DFT results

DFT (r2SCAN) gives tetragonal MgTaNb2O3 (space group P4/mmm) a bulk modulus K of 217 GPa. r²SCAN, from the Fermi surface gives trigonal Cu3Zn2Ga (space group P3m1) a mean plasma frequency of 4.03 eV. DFT (r2SCAN) gives rhombohedral HgBe4TeSe3 (space group R3m) a formation enthalpy of -0.67 eV atom⁻¹. DFT (r2SCAN) predicts that triclinic KHg (space group P-1) has a formation enthalpy of -0.27 eV atom⁻¹. Measurements on it find a formation enthalpy of -56.1 kJ/mol. DFT (r2SCAN) gives cubic K3HTe (space group Pm-3m) a net magnetic moment μ of 0.00 Bohr magnetons per atom. DFT (r2SCAN) gives rhombohedral In3AlF6(3-1-21) surface (space group R-3) a surface formation energy of 0.14 J/m^2. DFT (PBEsol) predicts that hexagonal W2Mo2C3(10-11) surface (space group P63/mmc) has an electron work function of 4.93 eV. DD-RSH-CAM with spin-orbit coupling gives monoclinic Bi2Br5Cl (space group Pm) a calculated energy band gap of 1.67 eV. DFT (r2SCAN) predicts that monoclinic Ni5CoS4 (space group C2) (spin-orbit: if heavy) has an electrical resistivity due to phonon scattering at room temperature in the direction of highest conductivity (r²SCAN plus any spin-orbit coupling correction) of 24.74 μΩ·cm, a resistivity anisotropy ρ_max/ρ_min (r2SCAN, with any spin-orbit correction) of 1.32, a phonon contribution to the resistivity at 77 K from Ziman's formula with the r2SCAN functional and any spin-orbit coupling (SOC) correction of 2.62 μΩ·cm, a relative increase in electron-phonon resistivity with temperature at room temperature in r²SCAN (spin-orbit correction included, if any) of 0.405 % per K, a τ_Drude (300 K, r2SCAN, SOC-corrected where applicable) of 21.9 fs and an unscreened plasma frequency (r2SCAN, spin-orbit corrected where applicable) of 2.84 eV. r²SCAN+rVV10 predicts that HfTiO4 (space group P21212) has a formation enthalpy of -3.58 eV atom⁻¹. In the lab, HfTiO4 (orthorhombic alpha-PbO2 type, disordered, Pbcn) shows a formation enthalpy of -2034 kJ/mol, or -3.513 eV/atom (powder, 298 K, oxide-melt solution calorimetry with tabulated oxide enthalpies). r²SCAN+rVV10 predicts that tetragonal NaLiCa4Sb2O2(100) surface (space group P4/mmm) (remark: may be polar) has a surface formation energy of 1.08 J/m^2. DFT (r2SCAN) predicts that monoclinic Be3SiO5 (space group P21) has a net magnetic moment μ of 0.00 Bohr magnetons per atom.